Calculated properties

Calculations on tetragonal PbTiO3 ((001) in-plane biaxial strain of -1%) with LAK yield an atomic volume of 13.9 A^3/atom. When unstrained PbTiO3 (P4mm) is measured, the volume is 12.66 Å³/atom (90 K, diffraction).
Calculations on rock-salt SrO [Fm-3m] (at 9 GPa) with DFT-PBEsol yield an atomic volume of 15.6 A^3/atom. In the lab, SrO (Fm-3m) at ambient pressure shows a volume of 17.01 Å³/atom (diffraction).